CsPrMo2O8 (Pccm): calculated and measured properties

Volume: experiment: 16.91 Å³/atom (diffraction) | calculated: r²SCAN 17.21 Å³/atom; HSE06 17.57 Å³/atom